Computed values

At the TPSS level, Zn3Hg3Se4Te2 (P3m1) shows a calculated bandgap of 0.00 eV.
According to hybrid DFT (HSE06), ZrLa4N5 (I4/m) has a calculated bandgap of 0.00 eV.
At the HSE06+D3(BJ) level, CdN6 (P21/c) shows a calculated bandgap of 4.15 eV.
According to DFT-PBEsol, Pb4Hg3S3Se4 (R3m) has a calculated bandgap of 0.00 eV.
At the DFT-PBEsol level, CoCuAl3 (I4mm) shows a calculated bandgap of 0.00 eV.
According to GW (G₀W₀@r2SCAN), CaCsI3 (Cmcm) has a calculated bandgap of 6.12 eV.
At the hybrid DFT (HSE06) level, Ga6AsP5 (C222) (-0.8% uniaxial strain along [010]) shows a calculated bandgap of 2.10 eV.
According to hybrid DFT (HSE06), Y3Ga4N7 (R3m) has a calculated bandgap of 1.67 eV.
According to hybrid DFT (HSE06), ZnLaCsF6 (P312) has a calculated bandgap of 7.47 eV.
At the HISS level, MoRePSb3 (Cm) shows a calculated bandgap of 0.00 eV.
According to HSE06+D3(BJ), C8H6N2O2Te4 (P-1) (-1.5% biaxial strain in the (010) plane) has a calculated bandgap of 0.00 eV.
At the HSE06+D3(BJ) level, TiSe2 (P63mc) (-1% biaxial strain in the (0001) plane) shows a calculated bandgap of 0.00 eV. Experimentally, unstrained TiSe2 (P-3m1) has a band gap of 0.07 eV.